SiS2 (space group P42/mnm) | SevenNet-0 (machine-learned potential) | volume 18.1 Å³/atom [measured: SiS2 (I-42d): volume 21.34 Å³/atom (diffraction)]
orthorhombic tridymite (SiO2) (space group C2221), +0.75% biaxial strain in the (001) plane | PBEsol | volume 15.6 Å³/atom [measured: unstrained SiO2 (C2221): volume 15.08 Å³/atom (diffraction)]